{"formula": "PdAs2", "sg": "C2/c", "xc": "HSE06", "computed smallest direct gap [eV]": 0.928}
{"formula": "cubic CsCdCl3", "xc": "GW (G0W0 from PBE)", "computed smallest direct gap [eV]": 4.543, "experiment": "CsCdCl3 (P63/mmc): optical gap = 4.75 eV (optical absorption)"}
{"formula": "CdGa2O4", "sg": "R3m", "case": "[1-100]–[0001] shear strain: +4.5%", "xc": "WC", "computed smallest direct gap [eV]": 1.462, "experiment": "unstrained CdGa2O4 (Fd-3m): band gap = 3.5 eV (powder, diffuse reflectance)"}
{"formula": "NaCl-type NaI", "case": "biaxial ε_∥ = +2.4%, (001) plane", "xc": "HSE06@PBE", "computed smallest direct gap [eV]": 4.524, "experiment": "unstrained NaI (Fm-3m): band gap = 5.9 eV (300 K, Tl-activated scintillator)"}
{"formula": "GaTaO4", "sg": "P2/c", "case": "in the InTaO4 lattice", "xc": "HSE06@PBE", "computed smallest direct gap [eV]": 4.869}
{"formula": "BaTiO3", "sg": "Amm2", "xc": "HSE06", "computed smallest direct gap [eV]": 3.874, "experiment": "BaTiO3 (P4mm): smallest direct gap = 3.05 eV (298 K, optical absorption)"}
{"formula": "MgS", "sg": "R3m", "xc": "r2SCAN", "computed smallest direct gap [eV]": 4.035}
{"formula": "Na3As-type Rb3Sb", "case": "uniaxial strain ε = -1.5% along [1-100]", "xc": "revPBE+D3", "computed smallest direct gap [eV]": 0.354, "experiment": "unstrained Rb3Sb (β, Fm-3m): band gap = 1.0 eV"}
{"formula": "B2NP", "sg": "R3m", "case": "biaxial ε_∥ = -0.8%, (0001) plane", "xc": "GFN1-xTB (tight binding)", "computed smallest direct gap [eV]": 1.443}
{"formula": "In3PAs2", "sg": "P3m1", "xc": "HSE06", "computed smallest direct gap [eV]": 0.432, "experiment": "In3PAs2 (alloy, F-43m): band gap = 0.7 eV (0 K, transmission edge and photoluminescence)"}
{"formula": "ordered In0.5Al0.5Sb", "sg": "P3m1", "case": "uniaxially strained by +1.5% along [11-20], zero transverse strain", "xc": "HSE06@PBE", "computed smallest direct gap [eV]": 0.869}
{"formula": "In2GaP2As", "sg": "P3m1", "xc": "HSE06+D3(BJ)", "computed smallest direct gap [eV]": 0.809}
{"formula": "GaAl2F9", "sg": "P4/mmm", "xc": "PBE", "computed smallest direct gap [eV]": 5.882}
{"formula": "4H-ZnS", "sg": "P6_3mc", "case": "+1.5% (0001) biaxial strain, out-of-plane dimension fixed", "xc": "LDA", "computed smallest direct gap [eV]": 1.965, "experiment": "unstrained ZnS (4H, P63mc): band gap = 3.85 eV"}
{"formula": "Li2HgGeO4", "sg": "C2221", "xc": "MS2", "computed smallest direct gap [eV]": 1.758}
{"formula": "TiO2-II", "sg": "Pbcn", "xc": "r2SCAN", "computed smallest direct gap [eV]": 3.110, "experiment": "TiO2 (anatase, I41/amd): smallest direct gap = 3.98 eV (experiment quoted from earlier work)"}
{"formula": "ScSbSTe2", "case": "sheet", "xc": "LDA", "computed smallest direct gap [eV]": 1.197}
{"formula": "ordered Ge0.9Si0.1", "sg": "R3m", "case": "biaxial ε_∥ = -1%, (0001) plane", "xc": "PBE0", "remark": "doubtful: the k-mesh, or the interpolation on it, may be too coarse", "computed smallest direct gap [eV]": 1.631}
{"formula": "KSrHfBiO6", "sg": "F-43m", "case": "biaxial ε_∥ = +0.75%, (001) plane", "xc": "HSE06@PBE", "computed smallest direct gap [eV]": 3.272}
{"formula": "TaSbO5", "sg": "Pm", "case": "biaxial ε_∥ = +1.6%, (100) plane", "xc": "GW (G0W0 from PBE)", "computed smallest direct gap [eV]": 3.584}
{"formula": "NaMnAs", "sg": "P4/nmm", "xc": "r2SCANh", "computed smallest direct gap [eV]": 1.922, "largest spin moment on one atom [μB]": 4.120, "experiment": "ordered moment = 4.01 μB (powder, for Mn, 14 K, neutron diffraction)"}
{"formula": "CaSc2Si2O8", "sg": "P-3c1", "case": "biaxial ε_∥ = -1.6%, (0001) plane", "xc": "HSE06", "computed smallest direct gap [eV]": 6.371}
{"formula": "Al3PAs2", "sg": "I-4m2", "xc": "mBJ", "computed smallest direct gap [eV]": 2.543}
{"formula": "ordered In1.5Ga0.5O3", "sg": "R3", "case": "biaxial ε_∥ = +2.4%, (0001) plane", "xc": "optB88-vdW", "computed smallest direct gap [eV]": 1.075}
{"formula": "Al2InGaO6", "sg": "P-6m2", "case": "in the Sc2InGaO6 lattice", "xc": "r2SCAN0", "computed smallest direct gap [eV]": 4.223}
{"formula": "ordered CdS0.5Se0.5", "sg": "R3m", "case": "+1.5% (0001) biaxial strain, out-of-plane dimension fixed", "xc": "HSE06@PBE", "computed smallest direct gap [eV]": 1.476}
{"formula": "MoSSe", "sg": "P3m1", "case": "biaxial ε_∥ = +1.5%, (0001) plane", "xc": "PBE+rVV10L", "computed smallest direct gap [eV]": 0.757}
{"formula": "Hf2ZrTiS8", "sg": "P2/m", "case": "uniaxial strain ε = +1.5% along [010]", "xc": "HSE06", "computed smallest direct gap [eV]": 1.276}
{"formula": "Zr2Sn3O10", "sg": "Cmmm", "xc": "PBEsol", "computed smallest direct gap [eV]": 2.018}
{"formula": "GeSi2N4", "sg": "P21/m", "case": "-1.6% biaxial strain in the (001) plane", "xc": "HSE06@PBE", "computed smallest direct gap [eV]": 5.236}
{"formula": "MgCdZn2Te4", "sg": "Pm", "case": "biaxial ε_∥ = -2.25%, (001) plane", "xc": "HSE06", "computed smallest direct gap [eV]": 1.976}
{"formula": "Ge4SSe2Te", "sg": "Pm", "case": "biaxial ε_∥ = +1.5%, (001) plane", "xc": "rVV10", "computed smallest direct gap [eV]": 0.794}